formula & symmetry & system & functional & remark & calculated min. direct gap [eV] & experiment \\
\hline
Hf3ZrS8 & Pmm2 & - & HSE06@PBE & - & 1.763 & - \\
2H-tin(IV) sulfide & - & +0.8% biaxial strain in the (0001) plane & PBE+D3(BJ) & - & 1.529 & unstrained SnS2 (P-3m1): smallest direct gap 2.88 eV (optical measurement) \\
lead(II) sulfide (PbS) & F-43m, #216 & - & r2SCAN & - & 1.443 & PbS (rocksalt, Fm-3m): smallest direct gap 0.41 eV (300 K) \\
ordered Ge0.7Si0.3 & R3m, #160 & -3% uniaxial strain along [11-20] & SCAN & - & 0.462 & - \\
2H-tungsten disulphide & P63/mmc, #194 & - & GFN1-xTB (tight binding) & doubtful: it relaxed to a cell whose proportions differ from the given one's by over 8% & 2.152 & smallest direct gap 1.97 eV (roughly, as the A exciton's energy, at an unstated temperature, by spectroscopic ellipsometry, on exfoliated multilayer flakes) \\
AlB5N6 & P-6m2, #187 & - & HSE06 & - & 4.004 & - \\
WCr3O12 & Pm & - & r²SCAN+rVV10 & - & 1.460 & - \\
bixbyite In2O3 & Ia-3 & - & SCAN & - & 1.524 & band gap 2.8 eV (cubic) \\